Simulation summary

BiSb3Te6 (Cm) by PBE+D3(BJ) → lattice parameter a 15.33 Å, cell parameter along the b axis 4.263 Å, c 9.619 Å, density ρ 7.098 g/cm3, mean nearest-neighbor separation 2.920 Å, ∠(a, c) of the conventional cell 94.32 deg
Al3ZnC3(11-20) surface (R3m), film 6.8 angstroms in thickness by DFT-PBEsol → work function 4.92 eV
NiCuAl2 (P4/mmm), (110) surface, 6.2 Å film by DFT (LDA) → work function 4.79 eV
beta-Sn3N4 by HSE03 → theoretical band gap E_g 0.95 eV; vs experiment: Sn3N4 (γ, spinel, Fd-3m): band gap 1.55 eV
SnVO4(100) surface (Cmmm), film 13.0 angstroms in thickness by SevenNet-l3i5 (machine-learned potential) → γ_surf 0.96 J m⁻²
rutile TiO2 (P4_2/mnm), v_Ti^{0}, 24-atom simulation cell by DFT (LDA) → theoretical largest energy gap near the Fermi level 1.592 eV, theoretical occupied-unoccupied gap 0.000 eV; vs experiment: undoped TiO2 (rutile, P42/mnm): band gap 3.1 eV (bulk)
orthorhombic MnP (Pnma) by DFT-PBE → lattice parameter a 5.200 Å, cell parameter along the b axis 3.170 Å, c 5.853 Å, density ρ 5.915 g/cm3, mean nearest-neighbor separation 2.267 Å, smallest interatomic separation 2.267 Å; vs experiment: a = 5.91 Å (oP8, on the paper's own axes), density 5.706 g/cm³ (X-ray)
Sn2HfS5Se, sheet by DFT-PBE (remark: doubtful) → EA 5.45 eV
GeSi3C3Sn (Cm), P_Si (next to 2 C), x_P = 8.33% by DFT (LDA) → density of states within about 0.4 eV of the Fermi energy 0.112 states/eV per atom
Ge3Si3N8 (Cc), O substituting for N (site 5 of 8), 1 in 16 by DFT-PBEsol → substitutional energy -0.16 eV
KO3Cl phase II(11-20) surface (R3m), film 11.4 angstroms in thickness by r2SCAN+D3(BJ) → E_vac − E_VBM 6.73 eV
AlScO3 (R32), Zn_Al, 1 of 8 replaced by DFT-PBEsol → theoretical largest energy gap near the Fermi level 4.220 eV, theoretical occupied-unoccupied gap 0.000 eV
Au by MACE-MPA-0 (machine-learned potential) → V/N 18.1 Å3/atom; vs experiment: volume 16.88 Å³/atom (293 K, diffraction)
TaNbC2 (R-3m), (11-20) surface, 4.7 Å film by DFT-PBE → work function 4.20 eV
δ-Ni2Al3 by DFT-PBEsol → density of states within about 0.4 eV of the Fermi energy 0.276 states/eV per atom
WSe2, v_Se^{0} in a sheet, 36-atom simulation cell by WC → EA 4.03 eV